DFT results

- rhombohedral Sb, +3.38% shear deformation between [1-100] and [0001]: PET-OMAD-S (machine-learned potential) (remark: without LO-TO splitting) maximum zone-center phonon frequency (no LO-TO splitting) 134 cm^-1; vs lab value: unstrained Sb (A7 (Sb-I), R-3m): highest zone-centre phonon = 149.8 cm⁻¹ (300 K, Raman spectroscopy)
- W2NiAl3 in R-3m, -3% uniaxial strain along [0001]: CHGNet 0.3.0 (machine-learned potential) (remark: without LO-TO splitting) maximum zone-center phonon frequency (no LO-TO splitting) 529 cm^-1